Simulation summary

Within PBE, AsGaNSb (Pmm2) is found to have a density of 5.801 g/cm³, a mean distance to the nearest neighbour of 2.244 Å, a lattice constant a of 3.563 Å, a lattice constant b of 4.359 Å, a lattice constant c of 5.167 Å and a mean distance from the Sb site to its 2 nearest neighbours of 2.313 Å.

Experimentally, Mg2C (Fm-3m) has a density of 2.503 g/cm³ (cubic). dimagnesium carbide (Mg2C) (Fm-3m) was studied in PBEsol, where its density equals 2.528 g/cm³, its mean distance to the nearest neighbour equals 2.347 Å, its lattice constant a equals 5.421 Å and its mean distance from the Mg site to its 4 nearest neighbours equals 2.347 Å.

GeSi3O8 (P2/m) was studied in PBE, where its density equals 4.663 g/cm³, its mean distance to the nearest neighbour equals 1.802 Å, its lattice constant a equals 4.293 Å, its lattice constant b equals 2.744 Å, its lattice constant c equals 8.612 Å and its β of the conventional cell equals 90.28 °.

When MgSe (cubic) is measured, the density is 4.2 g/cm³. NiAs-type magnesium selenide was studied in PBEsol, where its density equals 4.227 g/cm³, its mean distance to the nearest neighbour equals 2.728 Å, its lattice constant a equals 3.829 Å, its lattice constant c equals 6.390 Å and its shortest distance from Mg to another atom equals 2.728 Å.

Within PBEsol, AsMgPSi (R3m) is found to have a density of 2.963 g/cm³, a mean distance to the nearest neighbour of 2.349 Å, a lattice constant a of 3.892 Å, a lattice constant c of 20.29 Å and a mean distance from the Si site to its 4 nearest neighbours of 2.369 Å.

Pt2SSeTe2 (P3m1) was studied in PBE+D3(BJ), where its density equals 9.992 g/cm³, its mean distance to the nearest neighbour equals 2.577 Å, its lattice constant a equals 3.879 Å, its lattice constant c equals 9.648 Å and its mean distance from the Pt site to its 6 nearest neighbours equals 2.594 Å.

Ni2RuSi6 (Immm) was studied in PBEsol, where its density equals 5.246 g/cm³, its mean distance to the nearest neighbour equals 2.348 Å, its lattice constant a equals 3.812 Å, its lattice constant b equals 5.540 Å, its lattice constant c equals 11.60 Å and its mean distance from the Ru site to its 8 nearest neighbours equals 2.426 Å.

C3Ge2SnTi4 (P3m1) was studied in PBEsol, where its density equals 5.024 g/cm³, its mean distance to the nearest neighbour equals 2.114 Å, its lattice constant a equals 3.295 Å, its lattice constant c equals 17.27 Å and its mean distance from the Ti site to its first shell of neighbours equals 1.991 Å.

CsK2 (P63/mmc) was studied in LDA, where its density equals 1.558 g/cm³.

Within PBEsol, GeO3Sn (Pm-3m) is found to have a density of 6.214 g/cm³, a mean distance to the nearest neighbour of 2.165 Å, a lattice constant a of 3.999 Å and a mean distance from the Sn site to its 6 nearest neighbours of 2.000 Å.

In the lab, AlCrFe2 (Fm-3m) shows a = 5.805 Å (L2_1). AlCrFe2 (Fm-3m) was studied in PBEsol (remark: doubtful), where its density equals 7.225 g/cm³, its mean distance to the nearest neighbour equals 2.423 Å, its lattice constant a equals 5.596 Å and its mean distance from the Cr site to its 8 nearest neighbours equals 2.423 Å.

AuCu2Ti (F-43m) was studied in PBE, where its density equals 10.47 g/cm³, its mean distance to the nearest neighbour equals 2.676 Å, its lattice constant a equals 6.179 Å and its mean distance from the Au site to its 8 nearest neighbours equals 2.676 Å.

Within PBEsol, Li2PbHfSe4 (Pmm2) is found to have a density of 6.497 g/cm³, a mean distance to the nearest neighbour of 2.689 Å, a lattice constant a of 3.885 Å, a lattice constant b of 5.399 Å, a lattice constant c of 8.718 Å and a mean distance from the Hf site to its 6 nearest neighbours of 2.674 Å.

S2Se2TiV (P3m1) was studied in PBE+D3(BJ), where its density equals 4.714 g/cm³, its mean distance to the nearest neighbour equals 2.426 Å, its lattice constant a equals 3.294 Å, its lattice constant c equals 12.03 Å and its mean distance from the Ti site to its 6 nearest neighbours equals 2.473 Å.

In3GaSb4 (P3m1) was studied in PBEsol, where its density equals 5.649 g/cm³, its mean distance to the nearest neighbour equals 2.757 Å, its lattice constant a equals 4.527 Å, its lattice constant c equals 14.93 Å and its mean distance from the Sb site to its 4 nearest neighbours equals 2.782 Å.

Within PBEsol, CdF6PbRb2 (P4/mmm) is found to have a density of 5.137 g/cm³, a mean distance to the nearest neighbour of 2.420 Å, a lattice constant a of 4.628 Å, a lattice constant c of 9.125 Å and a mean distance from the F site to its first shell of neighbours of 2.278 Å.

Within PBE, Al2GaLuO6 (R3) is found to have a density of 6.428 g/cm³, a mean distance to the nearest neighbour of 1.941 Å, a lattice constant a of 5.108 Å, a lattice constant c of 13.54 Å and a mean distance from the Lu site to its 6 nearest neighbours of 2.213 Å.

Experimentally, PbS3Ti (tetragonal) has a density of 5.6 g/cm³ (experimental density). PbS3Ti (Pm-3m) was studied in r²SCAN, where its density equals 5.409 g/cm³, its mean distance to the nearest neighbour equals 2.577 Å, its lattice constant a equals 4.760 Å and its mean distance from the Ti site to its 6 nearest neighbours equals 2.380 Å.

N5Nb2Ta2Ti (C2/m) was studied in PBEsol, where its density equals 10.74 g/cm³, its mean distance to the nearest neighbour equals 2.143 Å, its lattice constant a equals 10.15 Å, its lattice constant b equals 3.060 Å, its lattice constant c equals 7.635 Å and its β of the conventional cell equals 119.8 °.

NbO6Pb2Ru (P4/mcc) was studied in PBE, where its density equals 8.941 g/cm³, its mean distance to the nearest neighbour equals 2.142 Å, its lattice constant a equals 5.675 Å and its lattice constant c equals 8.125 Å.

AgCo3Ni2 (P-3m1) was studied in PBE, where its density equals 9.189 g/cm³, its mean distance to the nearest neighbour equals 2.490 Å, its lattice constant a equals 2.582 Å, its lattice constant c equals 12.58 Å and its mean distance from the Ag site to its 12 nearest neighbours equals 2.677 Å.

Within PBEsol, AgErNi4 (F-43m) (-0.5% biaxial strain in the (001) plane) is found to have a density of 10.56 g/cm³, a mean distance to the nearest neighbour of 2.544 Å, a shortest distance from Ag to its first shell of neighbours of 2.829 Å, a longest distance from Ag to its first shell of neighbours of 2.964 Å and a strain normal to the (001) plane of 0.615 %.

Mn3Fe4Ni (C2/m) was studied in PBEsol, where its density equals 8.467 g/cm³, its mean distance to the nearest neighbour equals 2.418 Å, its lattice constant a equals 7.941 Å, its lattice constant b equals 5.522 Å, its lattice constant c equals 5.586 Å and its β of the conventional cell equals 134.3 °.

Experimentally, C (P63/mmc) has a = 2.518, c = 4.183 Å (polycrystal, XRD Rietveld refinement). Experimentally, C (phase not stated) has a density of 2.26 g/cm³ (293 K). Within PBEsol, lonsdaleite (carbon) (P63/mmc) is found to have a density of 3.542 g/cm³, a mean distance to the nearest neighbour of 1.535 Å, a lattice constant a of 2.500 Å, a lattice constant c of 4.162 Å and a mean distance from the C site to its 4 nearest neighbours of 1.541 Å.

Measurements on unstrained ZnTe (zincblende, F-43m) find a density of 5.636 g/cm³. cubic zinc telluride (+1.6% uniaxial strain along [001]) was studied in PBE, where its density equals 5.403 g/cm³, its mean distance to the nearest neighbour equals 2.681 Å, its shortest distance from Te to its first shell of neighbours equals 2.681 Å, its longest distance from Te to its first shell of neighbours equals 2.681 Å and its mean transverse strain equals -0.538 %.

Within PBEsol, yttrium pyrogermanate (Y2Ge2O7) (C2/m) is found to have a density of 4.689 g/cm³, a mean distance to the nearest neighbour of 1.842 Å, a lattice constant a of 6.968 Å, a lattice constant b of 9.121 Å, a lattice constant c of 4.959 Å and a β of the conventional cell of 102.1 °.

When AlCu (body-centered orthorhombic) is measured, the density is 5.13 g/cm³. AlCu (P63/mmc) was studied in PBE, where its density equals 5.480 g/cm³, its mean distance to the nearest neighbour equals 2.600 Å, its lattice constant a equals 2.784 Å, its lattice constant c equals 8.176 Å and its mean distance from the Al site to its 12 nearest neighbours equals 2.692 Å.

GeNbSiTi (Pm) was studied in LDA, where its density equals 6.661 g/cm³, its mean distance to the nearest neighbour equals 2.510 Å, its lattice constant a equals 5.022 Å, its lattice constant b equals 3.682 Å, its lattice constant c equals 6.512 Å and its β of the conventional cell equals 90.16 °.

Within rev-vdW-DF2, C2GeIn4 (R3m) is found to have a density of 6.335 g/cm³, a mean distance to the nearest neighbour of 2.433 Å, a lattice constant a of 3.583 Å, a lattice constant c of 39.32 Å and a mean distance from the In site to its first shell of neighbours of 2.370 Å.

Within r2SCAN+D3(BJ), MoNbSe2Te2 (P3m1) is found to have a density of 7.059 g/cm³, a mean distance to the nearest neighbour of 2.630 Å, a lattice constant a of 3.495 Å, a lattice constant c of 13.39 Å and a mean distance from the Nb site to its 6 nearest neighbours of 2.683 Å.

Within PBEsol, AlGa3O6 (R3) is found to have a density of 5.849 g/cm³, a mean distance to the nearest neighbour of 1.908 Å, a lattice constant a of 4.948 Å, a lattice constant c of 13.34 Å and a mean distance from the Ga site to its 6 nearest neighbours of 2.005 Å.

Within PBEsol, ScV2N2I (P-6m2) is found to have a density of 6.141 g/cm³, a mean distance to the nearest neighbour of 2.135 Å, a lattice constant a of 3.124 Å, a lattice constant c of 9.653 Å and a mean distance from the I site to its 2 nearest neighbours of 2.581 Å.